Compound & Space group & Case & Functional & Remark & Computed energy gap [eV] & expt. \\
\hline
Zn$_2$MoO$_4$(SeO$_3$) & P2$_1$ & structure relaxed at the r²SCAN level & QSGW & - & 7.41 & - \\
rhombohedral antimony triiodide & - & r2SCAN+rVV10 optimized structure & r2SCANh & - & 2.70 & band gap 2.3 eV \\
pyrochlore Y2Ti2O7 & Fd-3m & - & revTPSS & - & 2.99 & - \\
ThOTe (thorium oxytelluride) & P4/nmm & structure relaxed at the r²SCAN level & DD-RSH-CAM with spin-orbit coupling & it relaxed far from the starting structure & 1.22 & optical gap 1.45 eV (at an unstated temperature, by optical absorption, on a single crystal) \\
PtAs$_2$ (platinum diarsenide) & Pa$\bar{3}$ & - & vdW-DF2 & - & 0.00 & band gap 0.5 eV \\
BaV$_2$O$_5$(SeO$_3$) & Pnma & structure relaxed at the r²SCAN level & r2SCAN0 & - & 4.20 & band gap 2.13 eV (powder, UV-vis diffuse reflectance) \\
pyrite-type RhSe2 & Pa-3 & - & revPBE+D3 & - & 0.00 & RhSe2 (phase not stated): optical gap 0.6 eV (298 K) \\
KAg$_{11}$V$_4$O$_{16}$ & Pbca & - & GGA-PBEsol & - & 0.80 & - \\
monoclinic gallium sesquisulfide & - & - & SCAN & - & 2.27 & band gap 3.05 eV (monoclinic, single crystal, 300 K, thermoreflectance) \\
Ag2CrO4 & Pnma & on the r2SCAN structure & DD-r2SCANH with spin-orbit coupling & - & 2.62 & band gap 1.69 eV (orthorhombic, powder, 300 K, UV-vis diffuse reflectance) \\
B1 lead(II) selenide & - & r2SCAN+rVV10 optimized structure & CAM-B3LYP & - & 2.94 & band gap 0.27 eV (approximate) \\
Fe$_2$GeO$_4$ (iron orthogermanate) & Fd$\bar{3}$m & lattice parameters and atomic positions from r2SCAN+U & B3LYP & - & 2.54 & optical gap 2.3 eV (spinel, single crystal, approximate, optical absorption edge) \\